Calculated properties

r2SCAN+rVV10 gives P4Sb (P2/m, #10) an E_form of 0.1 eV atom⁻¹.
r2SCAN meta-GGA predicts that the (111) surface plane of Al2BeGaGeN5 (C2221, #20) (remark: may be polar) has a surface energy of 2.6 J m⁻².
r2SCAN meta-GGA predicts that the (010) surface plane of Cu2HgO4Si (Pmn21, #31) has a surface energy of 0.3 J m⁻².
r2SCAN meta-GGA gives NiPt (Pm, #6) a cell volume per atom of 13 Å³ per atom.
r2SCAN meta-GGA predicts that the (011) surface plane of N4NbTi5 (Pmmm, #47) has a surface energy of 2.2 J m⁻².
r2SCAN meta-GGA predicts that the (211) surface plane of B2GeMo2 (P4/mbm, #127) has a surface energy of 1.4 J m⁻².
r2SCAN meta-GGA predicts that the (101) surface plane of GdLiN4Si2 (Pca21, #29) has a surface energy of 1.7 J m⁻².
HSE06+D3 gives Cd2Ge4MgN8Zn (Pc, #7) a theoretical band gap of 3.1 eV.
r2SCAN+rVV10 predicts that CdI2-type GeI2 (P-3m1) has an E_form of -0.3 eV atom⁻¹. In the lab, it shows a formation enthalpy of -77.83 kJ/mol (powder, 298 K, solution calorimetry).
r2SCAN meta-GGA predicts that In2TiZr (I4/mmm, #139) has a bulk modulus K of 98 GPa.
r2SCAN meta-GGA gives Ba7HgO28Sr6 (P-1, #2) a modulus of rigidity of 35 GPa and a modulus of elasticity of 91 GPa.
r2SCAN meta-GGA gives Co2RhPd2 (I4/mmm) an E_form of 0.0 eV atom⁻¹.
r2SCAN meta-GGA gives As2MgZn2 (P42/nmc, #137) a theoretical E_g^dir of 0.16 eV.
HSE06 hybrid DFT gives As2BaO8Sr2 (R-3m, #166) a theoretical E_g^dir of 6.14 eV.
r2SCAN meta-GGA predicts that VS (P2/m) (remark: the magnetic order is undecided) has a net magnetization of 0.0 μB/atom.
r2SCAN+U predicts that Nb7O32PV8 (P1, #1) (remark: the magnetic order is undecided) has a net magnetization of 0.1 μB/atom.